Calculated properties

1. Cu [Fm-3m, cubic], (110) facet, d_slab = 5.1 Å: DFT-r2SCAN work function 4.4 eV; vs observed: work function = 4.5 eV (single crystal, (110) face, angle-resolved photoemission)
2. Sn2GeSe6 [C2/m, monoclinic], 2D sheet, 1-layer-thick film: PET-OMAD-S+D3(BJ) (machine-learned potential) ΔEf -0.1 eV per atom
3. rock-salt LiF, (001) facet, d_slab = 17.6 Å: SevenNet-0+D3(BJ) (machine-learned potential) surface energy γ 0.6 J/m2; vs observed: LiF (Fm-3m): surface energy = 0.34 J/m² (single crystal)
4. hexagonal-diamond Ge [P63/mmc]: DFT-PBE volume per atom 24 Å3/atom; vs observed: Ge (Fd-3m): volume = 22.64 Å³/atom (298 K, diffraction)
5. LiMgFe4O8 [F-43m]: DFT-HSE06 (remark: not the ground state; doubtful: the run may have ended in a false, metastable or unconverged electronic or spin state) largest atomic spin magnetic moment 1.233 μB
6. Ga2Al4PAs5 [Cm], Sb substituting for As (site 1 of 5), 1 in 15: PBE+D3(BJ) calculated largest gap near EF 0.945 eV, calculated E_gap (HOMO-LUMO) 0.945 eV
7. AlHf6SiC4 [P-6m2, hexagonal], neutral Si interstitial (Si_{i}), supercell size: 36 atoms: DFT-PBE density of electronic states g(E) within roughly 0.4 eV on either side of the Fermi level 0.253 states/eV per atom
8. beta-AlH3, neutral H-site vacancy (VH), supercell size: 64 atoms: HSE06@PBE (remark: doubtful) cell spin magnetic moment 1 μB
9. MnP-type PtSi, (100) facet, d_slab = 11.3 Å: DFT-PBE average nearest-neighbor distance 2.407 Å, film thickness (nucleus to nucleus) 10.31 Å, shortest interatomic distance 2.360 Å
10. GaInSe2 [P63mc, hexagonal], 2D sheet, layer count 4: DFT (LDA) hole effective mass (harmonic mean over directions) 1.329 m0
11. Pb6S5Se [C2/m], (100) surface, 6.4 Å film: PET-OMat-S (machine-learned potential) surface energy γ 0.5 J/m2
12. VTa2C3 [C2/c, monoclinic], (010) facet, d_slab = 4.6 Å: DFT-PBE (remark: doubtful: it includes the strain energy of another functional's geometry) surface energy γ 3.3 J/m2
13. WSSe [R3m, rhombohedral], 2D sheet, layer count 2: LAK (remark: doubtful) electron effective mass 0.35 m0
14. fluorite-type NiSi2, (111) facet, d_slab = 9.4 Å: DFT-PBEsol surface energy γ 1.2 J/m2
15. marcasite FeTe2, neutral Te interstitial (Te_{i}), Fe-rich limit, 24-atom supercell: DFT-PBE formation energy 6.3 eV
16. SnHfO4 [Cmmm, orthorhombic], (010) facet, d_slab = 13.8 Å: DFT-PBE calculated minimum direct band gap 1.773 eV